Measurements on Ni2MnSn (Fm-3m) find a saturation moment per atom of 0.995 μB (L2_1 Heusler). Calculations on Heusler Ni2MnSn (space group Fm-3m) with PBEsol yield a magnetic moment of 1.04 μB per atom.
Calculations on a slab cut parallel to the (111) plane of Ni$_{3}$Pd (about 8 Å thick) with PBEsol yield a magnetic moment of 0.61 μB per atom.
With r2SCAN, we obtain for a (100) slab of Ti$_{2}$V$_{2}$CN (space group C2/m, No. 12) (6.8 Å film) a magnetic moment of 0.20 μB per atom.
With PBE, we obtain for a (11$\bar{2}$0) slab of Co$_{2}$PtNi$_{2}$ (space group R3m, No. 160) (6.4 Å film) a magnetic moment of 1.09 μB per atom.
With MS2, we obtain for Ta$_{2}$CrWN$_{4}$ (space group Pm, No. 6) a magnetic moment of 0.22 μB per atom.
With PBEsol, we obtain for the (001) surface of CoCu (space group Pmmn) (10.0 Å film) a magnetic moment of 0.79 μB per atom.
Experimentally, Co (phase not stated) has a saturation moment per atom of 1.72 μB (saturation moment). With LDA, we obtain for dhcp Co (space group P6$_{3}$/mmc, No. 194) a magnetic moment of 1.54 μB per atom.
With PBE, we obtain for the (100) surface of FeCoB2 (space group Pmn21) (9.0 Å film) a magnetic moment of 0.27 μB per atom.
Calculations on a 2D sheet of TaVNb$_{2}$S$_{8}$ with PBEsol yield a magnetic moment of 0.11 μB per atom.
With HSE03, we obtain for a slab cut parallel to the (100) plane of Li$_{2}$VAlO$_{4}$ (about 10 Å thick (on the ordered crystal's own axes), with Co for the outermost V) a magnetic moment of 0.25 μB per atom.
With PBE, we obtain for a (001) slab of B27 FeB (5.9 Å film) a magnetic moment of 0.87 μB per atom.
Calculations on a (110) film of CoFe (about 8 Å thick, with Al for the outermost Fe) with r2SCAN yield a magnetic moment of 1.41 μB per atom.
With r2SCAN, we obtain for a (110) slab of β-Cu$_{2}$P$_{2}$O$_{7}$ (space group C2/m, No. 12) (15.6 Å film) a magnetic moment of 0.18 μB per atom.
Calculations on CrTiZrN$_{3}$ (space group Imm2, No. 44) with PBE yield a magnetic moment of 0.36 μB per atom.
With PBE, we obtain for NbCr$_{3}$C$_{4}$ (space group C2/m, No. 12) a magnetic moment of 0.54 μB per atom.
Measurements on Mn3AlC (Pm-3m) find a saturation moment per atom of 0.726 μB (powder, 77 K, Faraday balance). Calculations on Mn$_{3}$AlC (space group Pm$\bar{3}$m, No. 221) with PBEsol yield a magnetic moment of 0.75 μB per atom.